Calculated properties

When orthorhombic RuCS [Pmn2<sub>1</sub>] (-2.4% (100) biaxial strain) is calculated with GGA-PBE, the calculated VBM–CBM gap is 0.00 eV.
When trigonal VB<sub>2</sub>O<sub>4</sub>F [P3<sub>2</sub>] is calculated with r²SCAN, the highest spin magnetic moment among all atomic sites is 1.920 Bohr magnetons.
When SrMg2 [Cmcm] is calculated with PET-OMAD-S (machine-learned potential), the V/N is 30.8 A^3/atom. Measurements on SrMg2 (P63/mmc) find a volume of 31.40 Å³/atom (diffraction).
When orthorhombic Pb<sub>3</sub>S<sub>2</sub>Se [Immm] (under uniaxial strain of -0.75% in the [100] direction) is calculated with optB88-vdW (remark: without LO-TO splitting), the maximum zone-center phonon frequency (no LO-TO splitting) is 194 1/cm.
We ran LDA on Zr2CN [P4/mmm] (+3% uniaxial strain along [001], other dimensions held) and found that its lowest zone-centre optic mode frequency (negative when imaginary) is 208.6 1/cm.
When cubic Ba<sub>3</sub>SrO<sub>4</sub> [Pm-3m] is calculated with GGA-PBE, the a-axis lattice constant is 5.505 Å, the D<sub>calc</sub> is 5.610 g/cc, the average nearest-neighbour interatomic distance is 2.752 Å, the smallest first-neighbour distance of oxygen is 2.752 Å and the maximum first-shell bond length around oxygen is 2.752 Å.
When FeSi-type RuSi (+1.5% (110) biaxial strain) is calculated with PBE0@PBE (remark: doubtful: the step to a band edge, which was taken from another method's bands, may not hold here), the calculated VBM–CBM gap is 0.81 eV. In the lab, unstrained RuSi (P213) shows a band gap of 0.26 eV (electrical transport).
We ran GGA-PBE on monoclinic Si<sub>5</sub>GeN<sub>8</sub> [Pm] (+2% (001) biaxial strain) and found that its hole effective mass m<sub>h</sub>* harmonically averaged over directions is 1.072 m_0 and its average of the two in-plane principal stresses (tension taken as positive) is 8.183 GPa.
When monoclinic AlB<sub>3</sub>As<sub>4</sub> [C2/m] is calculated with GFN1-xTB (tight binding), the mean density of states in a window of roughly ±0.4 eV centred on E<sub>F</sub> is 0.323 states/eV per atom.
When trigonal PbSi<sub>11</sub> [P3m1] is calculated with r²SCAN, the V/N is 21.5 A^3/atom.
We ran r²SCAN on monoclinic Ti<sub>3</sub>O<sub>5</sub> [C2/m] (+1% (100) biaxial strain) and found that its mean density of states in a window of roughly ±0.4 eV centred on E<sub>F</sub> is 0.393 states/eV per atom, its total energy per atom referenced to zero strain is 2.071 meV atom⁻¹ and its average of the two in-plane principal stresses (tension taken as positive) is 3.370 GPa.
When monoclinic AlBN<sub>2</sub> [Pm] (biaxially strained by +2.4% in the (001) plane, cell otherwise fixed) is calculated with LDA, the average of the two in-plane principal stresses (tension taken as positive) is 9.067 GPa.
When PtPdNi4 [R-3m] is calculated with EAM (force field) (remark: without LO-TO splitting), the maximum zone-center phonon frequency (no LO-TO splitting) is 260 1/cm.
When tetragonal Rb<sub>2</sub>TaNbO<sub>6</sub> [P4/mmm] (same cell size and shape as K<sub>2</sub>TaNbO<sub>6</sub>) is calculated with HSE06@PBE, the calculated VBM–CBM gap is 3.49 eV.
When orthorhombic TiTaSi<sub>4</sub> [Amm2] is calculated with GGA-PBE (remark: doubtful: it includes the strain energy of another functional's geometry), the heat of formation is -0.40 eV/atom.
When a 2D form of SnO<sub>2</sub> is calculated with r²SCAN, the calculated smallest direct gap is 3.680 eV.